Computed values

Measurements on PdSe2 (puckered pentagonal layered, Pbca) find a work function of 4.88 eV (film, 20 layers, Kelvin probe force microscopy). PW91 gives the (100) surface of PdSe2 (Pa-3) (15.8 Å film) a WF of 4.9 eV. DFT (PBE) gives the (11-20) facet of trigonal Ni2AuIn2 (P3m1) (film 4.3 angstroms in thickness) a WF of 4.2 eV. DFT (PBEsol) gives the (010) facet of orthorhombic W2GeSi3 (Amm2) (film 4.6 angstroms in thickness) a WF of 4.6 eV. RPBE predicts that the (110) facet of cubic CaHfIrZn (F-43m) (film 4.7 angstroms in thickness) has a WF of 2.0 eV.